HSE06 gives CaB4O7 (P21/c) a heat of formation of -2.72 eV/atom. In the lab, CaB4O7 (P21/c) shows a formation enthalpy of -798.8 kcal/mol (single crystal, 298 K).

vdW-DF3-opt2 predicts that rutile NiF2 (P42/mnm) has a μ_spin(Ni) of 1.58 μB. Experimentally, it has an ordered moment of 2 μB (tetragonal, for Ni, 23 K).

r2SCAN+D3 predicts that NaCl-type lanthanum monosulfide has an ωTO(Γ) of 265 cm⁻¹.

LAK predicts that Cu2CdSiS4 (Pmn21) has a heat of formation of -0.69 eV/atom.

r2SCAN+rVV10 predicts that RbCoF3 (Pm-3m) has a length of lattice vector a of 4.089 Å. Measurements on it find a = 4.141 Å.

B3LYP predicts that AlB2-type CrB2 (P6/mmm) has a bulk modulus B0 of 224 GPa. As measured, it has a bulk modulus of 228 GPa.

LDA predicts that cubic thallium manganese chloride has a bulk modulus B0 of 48 GPa.

B3LYP gives Ag₈S₆Si (Pna2₁) (remark: it relaxed far from the starting structure) a heat of formation of -0.32 eV/atom.

RPBE predicts that Fe3Si (Fm-3m) has an average volume per atom of 11.3 Å³ per atom. Measurements on Fe3Si (Fm-3m) find a volume of 11.24 Å³/atom (diffraction).

PBE+D3 gives hcp terbium a polycrystalline shear modulus G of 24.8 GPa, an E_iso of 61.9 GPa, an orientation-averaged Poisson's ratio of 0.248, a C11 of 72.9 GPa, a C12 of 21.7 GPa and a C13 of 23.5 GPa. In the lab, it shows a shear modulus of 22.8 GPa (hcp), a Young's modulus of 55.7 GPa (hcp, 298 K), a Poisson's ratio of 0.26 (polycrystal, 298 K), a C11 of 69.2 GPa (hexagonal, single crystal, 298 K), a C12 of 24.98 GPa (α, close-packed hexagonal, single crystal, 300 K) and a C13 of 21.79 GPa (α, close-packed hexagonal, single crystal, 300 K).

BLYP predicts that 8H hexagonal perovskite Ba₄LiO₁₂Ta₃ has an optical permittivity ε_opt of 4.50.

r2SCAN gives Mn5Si3-type Si₃Zr₅ an atomization energy per atom of 6.17 eV/atom.

RPBE predicts that AlLa (Cmcm) has a length of lattice vector a of 9.566 Å, a b of 7.837 Å and a c of 5.832 Å.

revTPSS gives SmScO3 (Pnma) an average volume per atom of 12.7 Å³ per atom. When it is measured, the volume is 12.70 Å³/atom (diffraction).

r2SCAN-L gives Tl3CuNb2Se12 (P21/c) an average volume per atom of 27.9 Å³ per atom. In the lab, Tl3CuNb2Se12 (P21/c) shows a volume of 26.09 Å³/atom (175 K, diffraction).

AM05 predicts that cubic sodium sulfide has an average volume per atom of 23.4 Å³ per atom. Measurements on it find a volume of 23.39 Å³/atom (diffraction).

PBE predicts that Ag7PbP3S12 (P21/c) (remark: it relaxed far from the starting structure) has a heat of formation of -0.22 eV/atom.

PBEsol gives α-niobium dioxide a length of lattice vector a of 13.629 Å and a c of 5.993 Å. Experiment gives NbO2 (I41/a) a = 13.71, c = 5.985 Å (diffraction).

SCAN gives celestine (strontium sulfate) (Pnma) an average volume per atom of 12.6 Å³ per atom. Measurements on it find a volume of 12.83 Å³/atom (diffraction).

PBEsol predicts that GdVO4 (I41/amd) has a C33 of 308 GPa, a C44 of 42.7 GPa and a C66 of 14.2 GPa.

PBE predicts that antifluorite potassium oxide (Fm3̄m) has a calculated Eg^dir of 2.19 eV.

PBE+D3 predicts that marcasite-type iron diselenide (Pnnm) has a polycrystalline shear modulus G of 100 GPa, an E_iso of 240 GPa, an orientation-averaged Poisson's ratio of 0.195, a C11 of 235 GPa, a C12 of 49.4 GPa and a C13 of 94.4 GPa.

rVV10 predicts that wurtzite zinc sulfide has a bulk modulus B0 of 70 GPa. As measured, it has a bulk modulus of 76 GPa (single crystal).

r2SCAN0 gives sodium borohydride (NaBH₄) (P4₂/nmc) a polycrystalline shear modulus G of 12.3 GPa, an E_iso of 31.2 GPa and an orientation-averaged Poisson's ratio of 0.269.

DD-RSH-CAM with spin-orbit coupling gives Bi2O2Se (I4/mmm) (on the r2SCAN structure) a calculated VBM–CBM gap of 0.83 eV.

SCAN predicts that β-strontium cyanamide (R3̄m) has a length of lattice vector a of 3.944 Å and a c of 15.091 Å. As measured, it has a = 3.973, c = 15.028 Å (293 K, diffraction).

PBE predicts that strontium tetraborate (SrB₄O₇) (Pmn2₁) has an average volume per atom of 8.6 Å³ per atom. As measured, it has a volume of 8.37 Å³/atom (diffraction).

HSE06 gives fluorite-type AuGa₂ a polycrystalline shear modulus G of 19.6 GPa, an E_iso of 54.2 GPa, an orientation-averaged Poisson's ratio of 0.380, a C11 of 91.9 GPa, a C12 of 66.8 GPa and a C13 of 66.8 GPa.

r2SCAN+D3 predicts that NaCl-type hafnium carbide has a C33 of 535 GPa, a C44 of 190 GPa and a C66 of 190 GPa. As measured, HfC (Fm-3m) has a C44 of 180 GPa.

revTPSS predicts that chromium gallium carbide (Cr₂GaC) (P6₃/mmc) has a μ_spin(Cr) of 0.77 μB.

vdW-DF-cx gives rocksalt cadmium oxide a heat of formation of -1.13 eV/atom. When it is measured, the formation enthalpy is -60.86 kcal/mol, or -1.32 eV/atom (cubic, 298 K).

PBE predicts that ScSI (Pmmn) has an average volume per atom of 33.6 Å³ per atom.